| Formula | Symmetry | System | lab value | Theory | Remark | Result |
|---|---|---|---|---|---|---|
| AuCu3-type Sn3Y | Pm-3m, #221 | uniaxial strain ε = -3.6% along [111] | - | DFT (PBEsol) | without LO-TO splitting | top optical phonon 168 cm⁻¹ |
| ordered Ga0.5In1.5O3 | R3, #146 | - | - | SevenNet-l3i5 (machine-learned potential) | - | volume 12.4 Å³ per atom |
| HfSnTe2Se2 | C2 | -0.75% uniaxial strain along [100] | - | r2SCAN meta-GGA | - | hole mass (harmonic mean over directions) 0.674 m_e |
| GaTa | P4/mmm, #123 | - | - | DFT (PBE) | - | lowest optical phonon at the zone centre (negative if imaginary) 107.8 cm⁻¹ |
| ordered Mg0.5Cd0.5Se | R3m, #160 | - | - | SevenNet-0+D3(BJ) (machine-learned potential) | - | elastic constant C44 13.83 GPa; Poisson's ratio (Hill average) 0.359; longitudinal speed of sound in a polycrystal 3.924 km/s; transverse speed of sound in a polycrystal 1.841 km/s; elastic Debye temperature 205.0 K |
| Co2Hf | Fd-3m, #227 | -1% equibiaxial strain in (001) | - | DFT (PBEsol) | - | density of states within about 0.2 eV of the Fermi level 1.329 states/eV per atom; spin polarisation near the Fermi level -1.27 %; largest spin moment on one atom 0.271 μB; energy relative to the unstrained cell 3.012 meV/atom; mean in-plane stress, positive in tension -3.441 GPa |
| ordered GaP0.6As0.4 | R3m, #160 | lattice fixed to that of Al5P3As2 | - | DFT (PBE) | without LO-TO splitting | top optical phonon 364 cm⁻¹ |
| ZrSi3CGe3 | Pmm2, #25 | - | - | r2SCAN meta-GGA | doubtful: it includes the strain energy of another functional's geometry | energy of formation 0.05 eV per atom |
| sodium | P6_3/mmc, #194 | - | - | EAM (force field) | - | energy relative to the bcc structure -3.23 meV/atom |
| L12 Rh3Ta | - | - | - | DFT (PBEsol) | - | bulk modulus 293 GPa |
| carbon | - | free-standing 2D crystal, +1.2% in-plane biaxial strain | - | DFT-LDA | without LO-TO splitting | top optical phonon 1555 cm⁻¹ |
| CoNiB2 | Pmn2_1, #31 | - | - | RPBE | - | density of states within about 0.2 eV of the Fermi level 0.450 states/eV per atom |
| HfZrNi2Sn2 | R3m | - | - | rev-vdW-DF2 | - | theoretical band gap 0.47 eV |
| ordered Si0.5Ge0.25Sn0.25 | P3m1, #156 | uniaxial strain ε = -2.25% along [1-100] | - | WC | - | lowest optical phonon at the zone centre (negative if imaginary) 56.64 cm⁻¹ |
| ZrAsBr | - | sheet, +1.2% uniaxial strain in its plane, at right angles to a shortest lattice vector | - | PET-OMat-S (machine-learned potential) | - | energy relative to the unstrained cell 0.951 meV/atom; uniaxial stress, positive in tension 0.580 N/m |
| rhombohedral antimony | R-3m, #166 | +2.4% equibiaxial strain in (0001) | - | PBE+D3 | doubtful: the k-mesh, or the interpolation on it, may be too coarse | density of states within about 0.2 eV of the Fermi level 0.065 states/eV per atom |
| AuRbSe | Cmcm, #63 | - | volume = 31.76 Å³/atom (diffraction) | DFT-LDA | - | volume 29.2 Å³ per atom |
| Bi2RuAlO6 | P4/mmm | at 8 GPa | - | DFT (PBE) | - | lattice constant a 3.838 Å; lattice constant c 7.717 Å; density 9.380 g/cm³; mean distance to the nearest neighbour 2.047 Å |
| LaBiFe2O6 | R3 | -3% biaxial strain in the (11-20) plane | - | PET-OMat-S+D3(BJ) (machine-learned potential) | - | volume 11.9 Å³ per atom |
| ordered Si0.5Sn0.5 | I-4m2, #119 | - | - | revPBE | - | density of states within about 0.2 eV of the Fermi level 0.399 states/eV per atom; mean Fermi velocity 12.46 10⁵ m/s |
| Ga2SbAsSe3Te3 | - | free-standing 2D crystal | - | DFT-LDA | doubtful | electron affinity 5.26 eV |
| ordered In0.5Ga0.375Al0.125N | Pm, #6 | - | - | DFT (PBE) | - | mean electron mass 0.07 electron masses |
| wurtzite InN | P63mc | - | formation enthalpy = -4.8 kcal/mol (298 K) | DFT (PBE) | - | energy of formation 0.12 eV per atom |
| W3Se5S | - | free-standing 2D crystal | - | HSE06@PBE | - | theoretical band gap 2.16 eV |
| AgCuGa2Se4 | I-4 | - | - | SCAN | - | theoretical smallest direct gap 0.475 eV |
| ordered W0.5Mo0.5O3 | P2_1/m, #11 | +0.75% equibiaxial strain in (001) | - | rev-vdW-DF2 | - | theoretical band gap 1.25 eV |
| ordered Cd0.2Hg0.8S | R3m, #160 | - | - | Stillinger-Weber (force field) | without LO-TO splitting | top optical phonon 368 cm⁻¹ |
| Sn2PtY | P4/mmm, #123 | - | - | DFT (PBEsol) | - | density 10.21 g/cm³; mean distance to the nearest neighbour 3.092 Å; lattice constant a 4.439 Å; lattice constant c 4.305 Å; mean distance from the Y site to its 12 nearest neighbours 3.107 Å |
| SOD-magnesia | - | - | MgO (Fm-3m): formation enthalpy = -603 kJ/mol (from combustion enthalpy of the element) | DFT-LDA | - | energy of formation -2.82 eV per atom |
| Ga5SbAs6 | Pmm2, #25 | lattice fixed to that of Ga5AlAs6 | - | DFT (PBEsol) | - | theoretical band gap 0.00 eV |
| diantimony tetroxide | Fm-3m, #225 | - | - | WC | doubtful: it includes the strain energy of another functional's geometry | energy relative to the C2/c structure 358.9 meV/atom |
| Ca3Pb | Pm-3m | -1.6% uniaxial strain along [001] | - | r2SCAN meta-GGA | - | volume 31.7 Å³ per atom |